According to PBEsol, SiGe (P3m1) has a calculated lowest direct band-gap energy E_dir of 0.244 eV.
According to r2SCAN, Pt2AgZn (Pmmm) (+2% biaxial strain in the (100) plane) has an average volume per atom of 15.6 Å³ per atom.
According to r2SCAN, A15 Cr₃Ge ([110] axis strained uniaxially by -2%) has an average volume per atom of 11.6 Å³ per atom.
At the MACE-MPA-0 (machine-learned potential) level, Fe₈Co₇Ni (P4/mmm, tetragonal) (remark: without LO-TO splitting) shows a highest optical phonon frequency at Γ of 265 cm⁻¹.
According to PBE, Ga₃PAsSb (P3m1, trigonal) (in the unit cell of In₃PAsSb) has a mean nearest-neighbour distance of 2.635 angstrom and a ⟨d⟩ from the Ga site to its 4 NNs of 2.715 angstrom.
According to PBE+D3(BJ), HfPtSe4 (P-3m1) (on the lattice of TiPtSe4) has a near-Fermi-level density of states (DOS, window half-width ≈ 0.4 eV) of 0.178 states/eV per atom.
According to PBE, Al4PAs2Sb (Pm) (remark: without LO-TO splitting) has a highest optical phonon frequency at Γ of 389 cm⁻¹.
At the optB88-vdW level, BaSrHfTiO6 (P4/mmm) shows a conduction-band effective mass of 0.62 m_e.
According to PBEsol, VMo2NbO8 (Pmmm) (at 12 GPa) (remark: doubtful) has a calculated energy band gap of 0.00 eV.
At the PBEsol level, CoPd₃GeSi₃ (Pm, monoclinic) ((001)-plane biaxial strain: -1%) shows a maximum distance from Ge to its first-shell neighbors of 2.536 angstrom and an ε_⊥ (normal to the (001) plane) of 1.117 %.
According to PBE, Sr2RuSnO6 (P4/mmm) (remark: doubtful) has a near-Fermi-level density of states (DOS, window half-width ≈ 0.2 eV) of 0.366 states/eV per atom, a spin polarization near the Fermi level of -1.92 % and a largest local magnetic moment (spin contribution) of 1.049 Bohr magnetons.
According to CHGNet 0.3.0 (machine-learned potential), SiC (P3m1) has an energy difference ΔE with respect to the P63mc phase of 0.13 meV atom⁻¹.
According to PBEsol, ordered Mg₀.₇₅Zn₀.₂₅O (Pmmm, orthorhombic) ([100] axis strained uniaxially by -3%) has a strain energy per atom of 8.256 meV atom⁻¹ and a uniaxial tensile stress (negative in compression) of -9.381 GPa.
According to PET-OMAD-S (machine-learned potential), SnCdS2 (P4/mmm) (remark: without LO-TO splitting) has a highest optical phonon frequency at Γ of 195 cm⁻¹.
At the PBE+D3(BJ) level, VSnSe₄ (P3m1, trigonal) shows a near-Fermi-level density of states (DOS, window half-width ≈ 0.2 eV) of 0.422 states/eV per atom, a spin polarization near the Fermi level of 70.47 % and a largest local magnetic moment (spin contribution) of 1.270 Bohr magnetons.
At the PBEsol level, PbGeSi14 (P-42m) (+1% biaxial strain in the (100) plane) shows a strain energy per atom of 1.772 meV atom⁻¹ and a mean biaxial stress (tension positive) of 1.401 GPa.
According to PBEsol+D3(BJ), Al (Fm-3m) has a shear sound speed (polycrystalline) of 3.665 km/s and an elastic Debye temperature θ_D of 488.6 K. Measurements on Al (Fm-3m) find a transverse speed of sound of 3.1 km/s (273 K) and a Debye temperature of 428 K (referred to 0 K).
At the PET-OMat-S (machine-learned potential) level, WTa₃O₈ (Pmmm, orthorhombic) shows a G_VRH of 79.04 GPa, a modulus of elasticity (Hill average) of 211.8 GPa, a VRH Poisson's ratio of 0.340, a polycrystalline longitudinal elastic wave velocity v_l of 5.809 km/s, a shear sound speed (polycrystalline) of 2.859 km/s and an elastic Debye temperature θ_D of 414.8 K.
At the PBE+rVV10L level, Cu₂GaAlTe₄ (I-4, tetragonal) shows a calculated energy band gap of 0.52 eV. Experimentally, Cu2GaAlTe4 (alloy, I-42d) has a band gap of 1.45 eV (nanostructure).
According to PBEsol, Ti₃Si₃N₈ (P-6, hexagonal) (in the unit cell of Ge₃Si₃N₈) has a calculated energy band gap of 2.00 eV.
At the PBEsol level, Cu₆ZnGe (P-6m2, hexagonal) ([0001] axis strained uniaxially by -1%) shows an average volume per atom of 11.9 Å³ per atom.
At the LDA level, cubic perovskite YAlO₃ (Pm-3m, cubic) shows a calculated energy band gap of 2.76 eV.
At the LDA level, Zn5S3Se2 (R3m) shows a m_h* (harmonic average over directions) of 0.357 m_e.
According to LDA, AlB₃As₄ (Imm2, orthorhombic) has an average volume per atom of 19.3 Å³ per atom.
At the GW (G₀W₀@PBE) level, GaAl₂As₃ (P3m1, trigonal) shows a calculated lowest direct band-gap energy E_dir of 1.913 eV.
At the SCAN level, an atomically thin sheet of HfSSe (uniaxial strain of +1.6% parallel to the shortest primitive vector) shows a VBM depth below vacuum of 6.11 eV.
At the WC level, SrCaFeNbO₆ (F-43m, cubic) shows a calculated energy band gap of 0.00 eV.
According to PBEsol, wurtzite InN has a G_VRH of 53.17 GPa, a modulus of elasticity (Hill average) of 141.1 GPa, an elastic stiffness coefficient c11 of 213.6 GPa, an elastic stiffness coefficient c12 of 108.2 GPa, an elastic stiffness coefficient c13 of 88.87 GPa and an elastic stiffness coefficient c33 of 222.2 GPa. In experiments on it, the C12 is 104 GPa (wurtzite, 300 K). In experiments on InN (P63mc), the C11 is 225 GPa (film, grazing-incidence inelastic x-ray scattering), the C13 is 108 GPa (film, grazing-incidence inelastic x-ray scattering) and the C33 is 265 GPa (film, grazing-incidence inelastic x-ray scattering).
According to PBEsol, CsVMo₂O₈ (P-3m1, trigonal) (at 4 gigapascals) has a calculated energy band gap of 0.00 eV.
According to PBEsol, TaMoCo₆ (P4/mmm, tetragonal) (at 2.5 gigapascals) has an average volume per atom of 11.3 Å³ per atom.
According to PBEsol, ordered Sn₀.₅Ge₀.₂₅Si₀.₂₅ (Pmm2, orthorhombic) ((001)-plane biaxial strain: -0.75%) has a maximum distance from Si to its first-shell neighbors of 2.591 angstrom and an ε_⊥ (normal to the (001) plane) of 0.671 %.
According to rev-vdW-DF2, SbB₃N₄ (Pmm2, orthorhombic) has a ΔE_f of -0.09 eV atom⁻¹.